First-principles data

## rhombohedral CuCrO₂ (copper(I) chromite) (R3̄m)
r²SCAN+U results
calculated smallest valence-to-conduction band separation at the same k-point: 2.25 eV
measured: smallest direct gap 3.24 eV (powder, 295 K, diffuse reflectance)

## α-magnesium dihydride (P4₂/mnm), on the r2SCAN structure
LC-ωPBE results
calculated bandgap energy: 9.96 eV

## delta-aluminium oxide hydroxide (Pmn2₁)
LAK results
unit-cell edge length a: 2.839 Å
b lattice parameter: 4.272 Å
cell parameter along the c axis: 4.748 Å
measured: a = 2.832, b = 4.224, c = 4.713 Å (diffraction, on the paper's own axes)

## Ruddlesden-Popper distrontium titanate (I4/mmm)
LDA results
low-frequency dielectric constant: 52.1
measured: static permittivity 39.41 (tetragonal Ruddlesden-Popper n=1, ceramic, Hakki-Coleman dielectric resonator)